First-principles data

C3H12AlN (space group R3m, No. 160); HSE06+D3 (remark: doubtful: two programs disagree under rVV10); atomic volume: 9.4 Å³ per atom
Ta3Nb4Fe (space group P4/mmm, No. 123), treated as non-magnetic; DFT (PBEsol); lattice parameter a: 3.206 Å; unit cell dimension c: 12.91 Å; mass density: 12.14 g/cm³; mean nearest-neighbour (NN) spacing: 2.761 Å
beta-cristobalite SiO2 (space group I-42d, No. 122), under biaxial strain of +1.2% in the (100) plane; DFT (PBEsol); atomic volume: 15.5 Å³ per atom; vs measured: unstrained SiO2 (P3221): volume 12.55 Å³/atom (diffraction)
PdSiTe (space group Pca21, No. 29); LAK; calculated E_g: 0.00 eV